Computed values

HSE06+D3 gives cubic SrF2 in No. 225 a lattice constant a of 5.756 Å. Experiment gives SrF2 (Fm-3m) a = 5.8 Å (diffraction).
r2SCAN+rVV10 predicts that InBr3 in C2/m has a lattice constant a of 6.729 Å, a lattice constant b of 11.648 Å, a lattice constant c of 6.683 Å and a cell angle β of 109.16 degrees. As measured, InBr3 (C2/m) has a = 6.646, b = 11.641, c = 6.633 Å (diffraction, on the paper's own axes).
revPBE+D3 gives intermetallic Rh2VSn in No. 139 a net moment of 0.30 μB/atom.
revPBE+D3 predicts that iridium sulfide (Ir2S3) in No. 60 has a volume of 15.3 Å³/atom.
LAK gives calcium aluminum oxide (Ca12Al14O33) in No. 82 an energy of formation of -3.31 eV/atom. When Ca12Al14O33 (I-43d) is measured, the formation enthalpy is -4617 kcal/mol (298 K).
revPBE+D3 gives Bi12SiO20 in No. 197 a computed least direct gap of 2.76 eV.
OFR2 predicts that Heusler Ru2MnGe has a volume of 13.1 Å³/atom.
vdW-DF2 predicts that HgIn2Se4 in I-4 has a volume of 32.8 Å³/atom. In experiments on it, the volume is 28.00 Å³/atom (diffraction).
RPBE predicts that sodium tungsten oxide (Na2WO4) in No. 227 has a lattice constant a of 9.422 Å. As measured, it has a = 9.13 Å (298 K, diffraction).
DFT-PBEsol predicts that CuCd(SeO3)2 in No. 14 has an energy of formation of -0.88 eV/atom.
B3LYP predicts that beta-CdP2 in P43212 has a volume of 24.5 Å³/atom. In the lab, it shows a volume of 23.04 Å³/atom (diffraction).
DFT (LDA) predicts that LuNi2B2C in No. 139 has a net moment of 0.00 μB/atom.
DFT-PBEsol predicts that pseudowollastonite-type SrSiO3 has a lattice constant a of 12.312 Å, a lattice constant b of 7.130 Å, a lattice constant c of 10.850 Å and a cell angle β of 111.67 degrees. In the lab, it shows a = 12.305, b = 7.129, c = 10.861 Å (single crystal, single-crystal diffraction, on the paper's own axes).
DFT-HSE06 gives Ba3P3O10Cl in Pca21 a lattice constant a of 14.343 Å, a lattice constant b of 5.625 Å and a lattice constant c of 14.250 Å. Experimentally, it has a = 14.277, b = 5.597, c = 14.159 Å (293 K, diffraction, on the paper's own axes).
MS2 predicts that Bi4Si3O12 in No. 220 has an isotropic shear modulus of 54.1 GPa, an isotropic Young's modulus of 127 GPa, an isotropic Poisson's ratio of 0.172, an elastic constant C11 of 141 GPa, an elastic constant C12 of 26.1 GPa and an elastic constant C13 of 26.1 GPa.
vdW-DF2 predicts that CdCr2Se4 spinel has a bulk modulus of 56 GPa. In the lab, CdCr2Se4 (Fd-3m) shows a bulk modulus of 81 GPa (powder, 300 K, synchrotron XRD in helium).
r2SCAN0 gives L21 Ni2TaAl a volume of 12.9 Å³/atom.
DFT (LDA) gives TbPO4 in I41/amd (remark: without LO-TO splitting) a top optical phonon of 1062 cm-1. Experimentally, it has a highest zone-centre phonon of 1048 cm⁻¹ (295 K, micro-Raman).
DFT-HSE06 gives Sr2CuO2Br2 in I4/mmm a computed band gap of 2.69 eV.
revPBE+D3 predicts that thallium telluride (Tl2Te3) in No. 9 (remark: D3 may have made this false) has an energy of formation of -0.18 eV/atom. Experiment gives Tl2Te3 (C2/c) a formation enthalpy of -90.2 kJ/mol (at 298 K, by electromotive force measurements).
revPBE gives Mg2Pb in Fm-3m an isotropic shear modulus of 21.8 GPa, an isotropic Young's modulus of 53.5 GPa, an isotropic Poisson's ratio of 0.228, an elastic constant C11 of 56.8 GPa, an elastic constant C12 of 20.8 GPa and an elastic constant C13 of 20.8 GPa. In the lab, it shows a shear modulus of 28.4 GPa (Voigt average from measured stiffnesses), a Young's modulus of 68.2 GPa, a Poisson's ratio of 0.21, a C11 of 71.7 GPa and a C12 of 22.1 GPa.
BLYP gives cubic BaTiO3 an isotropic shear modulus of 98.9 GPa, an isotropic Young's modulus of 244 GPa, an isotropic Poisson's ratio of 0.233, an elastic constant C11 of 257 GPa, an elastic constant C12 of 99.6 GPa and an elastic constant C13 of 99.6 GPa. As measured, it has a Young's modulus of 120 GPa (cubic, ceramic, above Tc), a C11 of 214 GPa (cubic) and a C12 of 140 GPa (cubic). As measured, BaTiO3 (P4mm) has a shear modulus of 38 GPa (ceramic, 298 K, about 99% dense, ultrasonic) and a Poisson's ratio of 0.34 (296 K).
r2SCAN+rVV10, corrected for spin-orbit coupling predicts that thorium nitride (Th3N4) in No. 166 has an energy of formation of -1.90 eV/atom. Experiment gives Th3N4 (R-3m) a formation enthalpy of -1300 kJ/mol (298 K).
r2SCAN+rVV10 predicts that KSbSe2 in No. 2 has an energy of formation of -0.81 eV/atom.
rev-vdW-DF2 gives pyrite-type RuS2 in Pa-3 an energy of formation of -0.66 eV/atom. When RuS2 (Pa-3) is measured, the formation enthalpy is -49.2 kcal/mol (298 K).
B3LYP predicts that half-Heusler TiNiSb has a lattice constant a of 6.018 Å. In experiments on TiNiSb (F-43m), a = 5.872 Å (diffraction).
DFT-PBEsol predicts that CeB6 in Pm-3m has a spin moment of Ce of 0.56 μB. In the lab, it shows an ordered moment of 0.7 μB (CaB6 type, for Ce, 1.3 K).
RPBE predicts that D022 TiAl3 in No. 139 has a lattice constant a of 3.874 Å and a lattice constant c of 8.679 Å. In the lab, TiAl3 (I4/mmm) shows a = 3.848, c = 8.596 Å.
vdW-DF3-opt2 gives NaAsS2 in No. 14 a volume of 22.8 Å³/atom. Measurements on NaAsS2 (P21/c) find a volume of 23.00 Å³/atom (diffraction).
MS2 gives 1T-ZrSe2 in P-3m1 a volume of 26.7 Å³/atom.
r2SCANh gives sodium barium copper sulfide (NaBa2Cu3S5) in No. 12 (using the r²SCAN-relaxed structure) a computed band gap of 1.32 eV.
r2SCAN+rVV10 predicts that intermetallic Ti2Ag in No. 139 has a cohesive energy of 4.38 eV per atom.